Calculated properties

We ran HSE06+D3(BJ) on Hf2Zr2S5Te3 (space group Pm) and found that its density of states within about 0.4 eV of the Fermi level is 0.099 states/eV per atom.
When PbTiTeO6 (space group P-6c2) is calculated with MACE-MPA-0 (machine-learned potential), the elastic constant C44 is 21.26 GPa, the Poisson's ratio (Hill average) is 0.330, the longitudinal speed of sound in a polycrystal is 4.694 km/s, the transverse speed of sound in a polycrystal is 2.365 km/s and the elastic Debye temperature is 322.5 K.
When MgTaPtAu (space group P4mm, #99) is calculated with r²SCAN, the energy of formation is -0.53 eV per atom.
When CsSn2Br5 (space group I4/mcm, #140) (+3% uniaxial strain along [110]) is calculated with PBE0-1/3, the calculated smallest direct gap is 4.515 eV. When unstrained CsSn2Br5 (I4/mcm) is measured, the band gap is 3.3 eV (powder, diffuse reflectance).
When GaCoF6 (space group R-3, #148) (at 7.5 GPa) is calculated with GGA-PBEsol, the net moment is 0.50 μB per atom.
We ran LDA on MoFe5 (space group P-62m, #189) and found that its density of states within about 0.2 eV of the Fermi level is 1.175 states/eV per atom and its largest spin moment on one atom is 0.000 μB.
We ran HLE16 on Sc3Al2Ga2N7 (space group R3m, #160) and found that its mean electron mass is 0.59 electron masses.
We ran HSE06 on Cs2InBr5 (space group P4/mmm, #123) and found that its mean electron mass is 0.52 electron masses.
We ran GGA-PBEsol on Na3AuTe2 (space group I4_132, #214) and found that its volume is 29.8 Å³ per atom.
We ran WC on FeCoIn (space group P6_3/mmc, #194) and found that its net moment is 1.14 μB per atom.
When BaMn2NP (space group Cmcm) (at 10 GPa) is calculated with HSE06 (remark: not the ground state), the calculated band gap is 0.00 eV.
When Ti2MoRh (space group Fm-3m) is calculated with r²SCAN, the density of states within about 0.2 eV of the Fermi level is 0.887 states/eV per atom and the mean Fermi velocity is 3.729 10⁵ m/s.
We ran MACE-MPA-0 (machine-learned potential) on Cd3MgS2Te2 (space group R3m, #160) and found that its volume is 30.8 Å³ per atom.
We ran PET-OMat-S (machine-learned potential) on AuPd3 (space group Cmmm, #65) and found that its shear modulus (Hill average) is 37.25 GPa, its Young's modulus (Hill average) is 103.6 GPa, its Poisson's ratio (Hill average) is 0.391, its longitudinal speed of sound in a polycrystal is 3.929 km/s, its transverse speed of sound in a polycrystal is 1.665 km/s and its elastic Debye temperature is 222.7 K.
We ran r²SCAN on beta-ZnMoO4 and found that its median energy of the optical transitions is 5.619 eV.
We ran r²SCAN on Ti8N (space group P4_2/mnm, #136) and found that its calculated band gap is 0.00 eV.
We ran HSE06 on AgNaZn3O4 (space group Cm, #8) and found that its calculated smallest direct gap is 1.849 eV.
When CaMn2O5 (space group Pmmn, #59) is calculated with PBEsol+SOC, the net moment is 0.00 μB per atom.
When Ni2Co2PtAl5 (space group C2/m, #12) is calculated with PET-OMat-S (machine-learned potential), the bulk modulus is 163 GPa.
We ran GGA-PBEsol on LaCoPtSi2 (space group P4/nmm, #129) (on the lattice of LaIrPtSi2) and found that its elastic constant C13 is 93.74 GPa, its elastic constant C33 is 158.9 GPa, its elastic constant C44 is 68.75 GPa, its largest spin moment on one atom is 0.477 μB, its Poisson's ratio (Hill average) is 0.298 and its longitudinal speed of sound in a polycrystal is 4.770 km/s.
When TaNb4MoC3 (space group Cm, #8) is calculated with revTPSS, the density of states within about 0.2 eV of the Fermi level is 0.385 states/eV per atom.
We ran HSE06 on Sc4SbS2 (space group Cmcm, #63) (-4.5% biaxial strain in the (001) plane) and found that its calculated band gap is 0.00 eV.
When MgCd2Sn2Se5 (space group R-3m) is calculated with HSE06, the calculated band gap is 0.35 eV.
When In2GaAs3 (space group C2/m, #12) (on the lattice of In2GaSb3) is calculated with HSE06, the density of states within about 0.4 eV of the Fermi level is 0.325 states/eV per atom.
When Hg4S2SeTe (space group I-42m) is calculated with HSE06, the calculated band gap is 0.00 eV.
We ran GGA-PBEsol on Ni2AgCu5 (space group C2/m) (+2% biaxial strain in the (010) plane) and found that its lattice constant a is 17.04 Å, its lattice constant b is 2.528 Å, its lattice constant c is 4.489 Å, its density is 9.355 g/cm³, its mean distance to the nearest neighbour is 2.500 Å and its shortest distance from Cu to its first shell of neighbours is 2.482 Å.
We ran HSE06 on BaAg2SiS3Se (space group Cmm2, #35) and found that its lattice constant a is 9.620 Å, its lattice constant b is 9.746 Å, its lattice constant c is 8.222 Å, its density is 4.793 g/cm³ and its mean distance to the nearest neighbour is 2.412 Å.
We ran OFR2 on CaSbAsO6 (space group P-31m, #162) and found that its energy of formation is -1.85 eV per atom.
We ran PET-OMAD-S (machine-learned potential) on CsRbCd2SbAs (space group P4mm, #99) and found that its energy relative to the Imm2 order is 4.805 meV/atom.
We ran r²SCAN on MnPtNiGa (space group F-43m) (at 4 GPa) and found that its net moment is 1.12 μB per atom.
When V2InO6 (space group C2/m, #12) (+2.25% biaxial strain in the (001) plane, other dimensions held) is calculated with GGA-PBEsol, the net moment is 0.11 μB per atom.
When La2PtPd (space group Pmc21) is calculated with OFR2, the density of states within about 0.2 eV of the Fermi level is 0.665 states/eV per atom.